DFT results

Ga₃InAs₃Sb (Pm), on the lattice of InGa3P3Sb
functional: r²SCAN
average nearest-neighbor distance ⟨dNN⟩: 2.440 Å
average distance from the As site to its 4 nearest neighbors: 2.464 Å

Au₂Hf₃ (I4/mmm)
functional: PET-OMAD-S (machine-learned potential)
arithmetic mean of the Voigt and Reuss shear moduli: 57.28 GPa
E_VRH: 149.3 GPa
c11: 170.3 GPa
c12: 116.2 GPa
c13: 99.00 GPa
c33: 169.3 GPa

VPO₅ (P4/nmm)
functional: evGW0@r²SCAN
computed direct band gap: 4.510 eV

GaB₂NP₂ (P3m1)
functional: PET-OMAD-S (machine-learned potential)
bulk modulus: 160 GPa

GaPTe₂Se₂ (P1)
functional: r²SCAN
heat of formation: -0.2 eV/atom

Pt₂SeS (Fmmm)
functional: GGA-PBEsol
wavenumber of the lowest-lying optical phonon at the Brillouin zone centre (negative if imaginary): 66.77 cm-1

Ga₃Pt₂Y (P6/mmm)
functional: MS0
D(E) averaged from about 0.2 eV below to about 0.2 eV above EF: 0.346 states/eV per atom

AlIn₃S₆ (Cm), at 2 GPa
functional: DD-RSH-CAM
computed direct band gap: 2.266 eV

AgY₂Cd (P4/mmm), +2.4% biaxial strain in the (001) plane, other dimensions held
functional: HSE06
remark: without LO-TO splitting
highest phonon wavenumber at q = 0 (without LO–TO splitting): 142 cm-1

Nb₂Ba₂O₇ (C2/m), -3% uniaxial strain along [010]
functional: G0W0+BSE
exciton binding energy (lowest direct state): 1.674 eV
first bright exciton energy EX: 4.304 eV
refractive index at λ = 589 nm from the Bethe–Salpeter equation: 1.907

ZrS₃ (P2₁/m), -3% uniaxial strain along [010]
functional: PET-OMat-S+D3(BJ) (machine-learned potential)
wavenumber of the lowest-lying optical phonon at the Brillouin zone centre (negative if imaginary): 75.29 cm-1

Al₂GaTe₃ (C2/m)
functional: rVV10
heat of formation: -0.4 eV/atom

Tl3SCl (C2/m)
functional: rVV10
transverse acoustic velocity vT in polycrystalline form: 0.931 km/s
θD from the mean sound velocity: 99.29 K

KLi2LaAs2 (C2/m)
functional: HSE06
a: 7.700 Å
b lattice parameter: 4.447 Å
c-axis length: 8.663 Å
mass per unit volume: 3.826 g cm⁻³
average nearest-neighbor distance ⟨dNN⟩: 2.812 Å
mean La–neighbor distance (12 nearest neighbors): 3.233 Å

CuLa₃N (P4/mmm)
functional: GGA-PBEsol
mean atomic volume: 23 Å^3/atom

Pb₂TlKCl₆ (R3)
functional: DD-RSH-CAM
computed direct band gap: 4.983 eV

Cu3Au-type Ni₃Mn, -1.6% biaxial strain in the (001) plane
functional: MEAM (force field)
wavenumber of the lowest-lying optical phonon at the Brillouin zone centre (negative if imaginary): 210.2 cm-1

Ba3As2P4N8O6 (P-1)
functional: SevenNet-0 (machine-learned potential)
arithmetic mean of the Voigt and Reuss shear moduli: 38.71 GPa
E_VRH: 97.91 GPa
maximum zone-centre phonon frequency ω_max of the modelled cell: 1118 cm-1
ΔH_mix relative to Ba₃P₆N₈O₆ (P-3) and Ba₃As₆N₈O₆ (P-3): -3.403 meV atom⁻¹
Poisson's ratio (Voigt–Reuss–Hill average): 0.265
aggregate compressional wave velocity VP: 5.170 km/s

GaInCd₂Ag₄ (Cmmm)
functional: r²SCAN
mass per unit volume: 9.341 g cm⁻³
average nearest-neighbor distance ⟨dNN⟩: 2.912 Å
a: 6.247 Å
c-axis length: 6.236 Å
average distance from the Cd site to its 12 nearest neighbors: 2.990 Å

B₄P₃N (Imm2)
functional: HSE06
CBM effective mass: 0.38 m0

Na₄H₃F (I4/mmm)
functional: r²SCAN
heat of formation: -0.9 eV/atom

CdMgS₂ (P4/mmm)
functional: RPA@r²SCAN
heat of formation: -1.3 eV/atom

famatinite-type Cu₃AsSe₄
functional: r²SCAN
a: 5.566 Å
c-axis length: 11.06 Å
mass per unit volume: 5.638 g cm⁻³
average nearest-neighbor distance ⟨dNN⟩: 2.393 Å
min. Cu–1NN distance: 2.380 Å
longest Cu–X distance (X = first-shell neighbor): 2.404 Å
measured: a = 5.57, c = 10.957 Å (298 K), density = 5.61 g/cm³

YGe3 (Cmcm), +2% uniaxial strain along [010]
functional: GGA-PBEsol
remark: without LO-TO splitting
highest phonon wavenumber at q = 0 (without LO–TO splitting): 245 cm-1

AlBPSb (P3m1)
functional: r²SCAN
a: 3.767 Å
c-axis length: 6.356 Å
mass per unit volume: 4.050 g cm⁻³
average nearest-neighbor distance ⟨dNN⟩: 2.163 Å
min. B–1NN distance: 1.996 Å
longest B–X distance (X = first-shell neighbor): 1.996 Å

LaMgGe₂ (P4/mmm), on the lattice of MgLaSn2
functional: r²SCAN
wavenumber of the lowest-lying optical phonon at the Brillouin zone centre (negative if imaginary): -72.06 cm-1

CdAgLaSb₂ (P3m1), at 2 GPa
functional: HSE06
a: 4.645 Å
c-axis length: 7.428 Å
mass per unit volume: 7.212 g cm⁻³
average nearest-neighbor distance ⟨dNN⟩: 2.899 Å
min. Cd–1NN distance: 2.838 Å
longest Cd–X distance (X = first-shell neighbor): 2.862 Å

GaCaPO (P3m1)
functional: r²SCAN
mass per unit volume: 3.644 g cm⁻³
average nearest-neighbor distance ⟨dNN⟩: 2.110 Å
a: 3.776 Å
c-axis length: 5.785 Å
average distance from the Ca site to its 3 nearest neighbors: 2.323 Å

CdGaSbTe (R3m), +2.25% biaxial strain in the (0001) plane, other dimensions held
functional: SevenNet-0 (machine-learned potential)
remark: without LO-TO splitting
highest phonon wavenumber at q = 0 (without LO–TO splitting): 150 cm-1

VAsO5 (P4/nmm)
functional: PET-OMat-S+D3(BJ) (machine-learned potential)
mean atomic volume: 13 Å^3/atom
measured: VAsO5 (P21/c): volume = 11.92 Å³/atom (298 K, diffraction)

Ga₂Cu₂GeO₆ (C2/m), at 9 GPa
functional: PET-OMat-S (machine-learned potential)
wavenumber of the lowest-lying optical phonon at the Brillouin zone centre (negative if imaginary): 89.61 cm-1

TaCs₃O₂S₂ (Imm2), at 2 GPa
functional: GGA-PBEsol
mean atomic volume: 30 Å^3/atom